Na4Mg4SbP3 [#8] by AM05 (remark: doubtful: it includes the strain energy of another functional's geometry) → formation enthalpy -0.36 eV atom⁻¹
PbHgTe2 [R3m], sheet, 2 layers by SCAN → mh* (harmonic average over directions) 0.295 mₑ
LaIn3 intermetallic, (111) slab, thickness ≈ 8 Å, Cd substituted for the outermost In by rev-vdW-DF2 → electron work function 3.29 eV
Zn2SSe [#156], Cd_Zn defect (next to 1 S and 3 Se), 1 of 18 replaced by PET-OMat-S (machine-learned potential) → substitution energy E_sub 0.47 eV
GaN [Cmc21], Zn substituting for Ga, under -1.2% of biaxial strain in the (11-20) plane, 1 in 16 by DFT (LDA) (remark: doubtful) → cell spin magnetic moment 0.179 Bohr magnetons, maximum local spin moment 0.023 Bohr magnetons
Cu2InAlO4 (copper indium aluminum oxide) [#12] by SevenNet-l3i5 (machine-learned potential) → G_VRH 51.92 GPa, E_VRH 139.4 GPa, νH 0.343, polycrystalline longitudinal sound velocity 6.181 km s⁻¹, shear sound speed (polycrystalline) 3.025 km s⁻¹, Debye temperature from elastic constants 439.7 K
TiFeSb [F-43m], (110) surface, 4.2 Å film by BLYP (remark: doubtful: it includes the strain energy of another functional's geometry) → surface energy γ 1.02 J/m2
A15 Nb3Ge [Pm-3n], neutral Nb-on-Ge antisite, 32-atom cell by DFT (PBE) → average DOS within approximately ±0.4 eV of the Fermi level 0.936 states/eV per atom
SiGe2N4 [#1], Al_Ge defect (site 6 of 8), 1 of 8 replaced by DFT (PBEsol) (remark: doubtful: the moment doesn't fit the electron count, so bands are partly filled on this k-mesh) → calculated widest gap in the density of states around EF 3.088 eV, calculated highest occupied to lowest unoccupied eigenvalue gap 0.000 eV
hexagonal GeSb4Te7 [P-3m1] by rev-vdW-DF2 → cell parameter a 4.304 Å, c 23.65 Å; vs expt.: a = 4.21, c = 23.65 Å (hexagonal)
fluorite-type Al2Cu by rSCAN → average DOS within approximately ±0.4 eV of the Fermi level 0.262 states/eV per atom
In5NP3As(0 1 0) slab [#44], 6.1 Å thick by hybrid DFT (HSE06) → calculated direct band gap 0.697 eV
Li16BC15 [#42] by DFT (PBE) → calculated widest gap in the density of states around EF 1.723 eV, calculated highest occupied to lowest unoccupied eigenvalue gap 1.145 eV
cubic BaZrO3 [Pm-3m], neutral Zr vacancy, 40-atom cell, from the pure elements by DFT (r2SCAN) → formation energy E_f 17.34 eV
LiIn intermetallic [#221] by DFT (r2SCAN) → mean atomic volume 18.9 Å³/atom; vs expt.: LiIn (Fd-3m): volume 19.53 Å³/atom (diffraction)
Li2ClF(1 1 0) slab [#123], 7.2 Å thick by r²SCAN+D3(BJ) (remark: doubtful: the cells may differ in a second way, such as a distortion that only some of them made, so their differences needn't come from the stated change) → conduction band minimum below the vacuum level 0.76 eV
GeSiO4(1 0 0) slab [#12], 13.1 Å thick by DFT (PBEsol) → mean nearest-neighbour distance 1.789 Å, film thickness t from the outermost nuclear positions 11.89 Å, shortest interatomic distance d_min 1.679 Å
Mg4S3Te [P3m1] by DFT (PBE) → calculated direct band gap 1.223 eV
Pb2Be2MgS5 (lead beryllium magnesium sulfide) [#12], (1 0 0) slab, 19.3 Å thick by DFT (PBE) → mean nearest-neighbour distance 2.293 Å, film thickness t from the outermost nuclear positions 17.86 Å, shortest interatomic distance d_min 1.981 Å
InGaSeTe [#187], Bi_Se defect, 25% Bi substitution by PBE+D3(BJ) → cell parameter a 4.043 Å, c 16.96 Å, average nearest-neighbor distance at the 3-coordinate dopant site 2.987 Å, atomic volume change ΔΩ/Ω0 1.301 %
B20 CoSi [#198] by PBE0 → calculated highest occupied to lowest unoccupied eigenvalue gap 0.000 eV
ZrSnS4 [Imma], (110) surface, 10.2 Å film by HSE06@PBE → calculated direct band gap 2.047 eV
Pd2Au3 intermetallic [#12], (1 0 0) slab, 4.0 Å thick by rev-vdW-DF2 → electron work function 5.37 eV
alpha-PtO2 [#164], free-standing 2D crystal, 4 ML by DFT (r2SCAN) → calculated direct band gap 2.293 eV
rutile TiO2(0 0 1) slab [#136], 5.9 Å thick by HSEsol → conduction band minimum below the vacuum level 3.77 eV; vs expt.: TiO2 (rutile, P42/mnm): electron affinity 4 eV
SrCaPBr(1 1 0) slab [#123], 6.1 Å thick by SevenNet-l3i5 (machine-learned potential) → surface energy γ 0.28 J/m2
orthorhombic PtSi [Pnma] by rSCAN → average DOS within approximately ±0.4 eV of the Fermi level 0.236 states/eV per atom
NiCuSb2 (nickel copper antimonide) [#164], neutral V_Sb defect, 36-atom cell, μi = μi(pure element) by DFT (r2SCAN) → formation energy E_f 1.46 eV
SnSi2Ge3(11-20) slab [#156], 6.1 Å layer with hydrogen surface passivation by DFT (r2SCAN) → film thickness t between the outermost non-hydrogen atom centers 4.329 Å, shortest distance between non-H atoms 2.386 Å
NaCl-type NaBr(0 0 1) slab, 5.9 Å thick by DFT (r2SCAN) → calculated direct band gap 5.221 eV; vs expt.: bulk NaBr (rock-salt, Fm-3m): band gap 7.5 eV (approximate)
SiO2 [#182], Al_Si defect, 1 of 12 replaced by PBEsol+D3 (remark: doubtful: the cell's symmetry or starting geometry may have kept it from a lower structure) → maximum local spin moment 0.173 Bohr magnetons
ZrPtSe3Te [#156] by rev-vdW-DF2 → average DOS within approximately ±0.4 eV of the Fermi level 0.247 states/eV per atom